Rh4CuAl5 (P4/mmm)
functional: PBEsol
lowest ω_opt(Γ) (< 0 if imaginary): 78.88 cm⁻¹
basal-plane resistivity due to electron-phonon scattering at room temperature: 5.846 uOhm cm
phonon-limited resistivity along the c axis at room temperature: 6.129 uOhm cm
electron-phonon mass enhancement parameter λ: 0.130
electronic MFP λ_e (T = 300 K): 41.38 nm

W₂MoS₆ (#8), +2.4% biaxial strain in the (001) plane
functional: r2SCAN+D3(BJ)
remark: without LO-TO splitting
ω_max(Γ): 450 cm⁻¹

HfPdCuSi₂ (#119)
functional: vdW-DF-cx
volume per atom: 14.9 A^3/atom

VWCuPt (#47)
functional: HSE12s
volume per atom: 13.8 A^3/atom

NaLiCa2SbP (Pm)
functional: HSE06
calculated energy gap: 1.75 eV

ZrTiO2 (P321)
functional: HSE06
average DOS within approximately ±0.4 eV of the Fermi level: 0.048 states/eV per atom
highest Γ-point phonon frequency of the simulation cell: 602.4 cm⁻¹
enthalpy of mixing ΔH_mix from the P6̄2m end members TiO and ZrO: 40.32 meV/atom

V₆MoRh (#65)
functional: HSE06
average DOS within approximately ±0.2 eV of the Fermi level: 0.609 states/eV per atom

WO₃ (#113)
functional: HSE06
volume per atom: 13.9 A^3/atom
experimental value: WO3 (P21/c): volume 13.22 Å³/atom (diffraction)

CsRbLi2Zn2O4 (C222), -2% uniaxial strain along [001]
functional: r2SCAN+D3(BJ)-ATM
static relative permittivity: 11.7

Mg4AuSn (I422)
functional: SCAN
formation energy: -0.33 eV per atom

Al₂Te₅ (#36), +2% biaxial strain in the (001) plane
functional: PET-OMAD-S+D3(BJ) (machine-learned potential)
lowest ω_opt(Γ) (< 0 if imaginary): 26.71 cm⁻¹

Ba₂MoCuN (#123)
functional: PBEsol
bulk modulus B: 54 GPa

orthorhombic VIr, -1.5% uniaxial strain along [100], other dimensions held
functional: r2SCAN
average DOS within approximately ±0.2 eV of the Fermi level: 0.469 states/eV per atom
⟨v_F⟩: 3.232 10⁵ m/s
strain energy: 4.716 meV/atom
longitudinal stress in uniaxial tension (+) or compression (−): -7.726 GPa

Cu₂InGaTe₄ (#82), +1.5% biaxial strain in the (110) plane
functional: MACE-MPA-0 (machine-learned potential)
remark: without LO-TO splitting
ω_max(Γ): 175 cm⁻¹

LiAlC (F-43m)
functional: LDA
hole eff. mass (directional harmonic avg.): 0.420 m_0

V6AlGa (Pm-3)
functional: PBEsol
formation energy: -0.17 eV per atom

Ba₃SrCa₂S₆ (#8)
functional: HSE06
calculated energy gap: 3.12 eV

chalcopyrite AgInSe₂ (#122), +1.5% biaxial strain in the (110) plane
functional: HSE06
calculated energy gap: 0.95 eV
experimental value: unstrained AgInSe2 (I-42d): band gap 1.2 eV

Na₂TlBiI₃Br₃ (#1)
functional: vdW-DF-C09
remark: doubtful: it includes the strain energy of another functional's geometry
formation energy: -1.26 eV per atom

Ag2Sn (Cmcm)
functional: PBEsol
volume per atom: 19.1 A^3/atom

TaMo₅ (#65), +2% biaxial strain in the (001) plane
functional: HSE06
calculated energy gap: 0.00 eV

Cs₂TeO₄ (#139)
functional: PBEsol
remark: doubtful: it relaxed to a cell whose proportions differ from the given one's by over 8%
calculated lowest direct bandgap: 1.544 eV

CaAl2Si2-type BaCd₂As₂, at 0.5 GPa
functional: r2SCANh
calculated lowest direct bandgap: 1.177 eV
experimental value: BaCd2As2 (CaAl2Si2-type trigonal, P-3m1) at ambient pressure: band gap 0.4 eV (ceramic, four-probe electrical resistivity versus temperature)

Ge₅SnS₅Te (#156), -1.2% biaxial strain in the (0001) plane
functional: rMS-RPBEl
calculated energy gap: 0.00 eV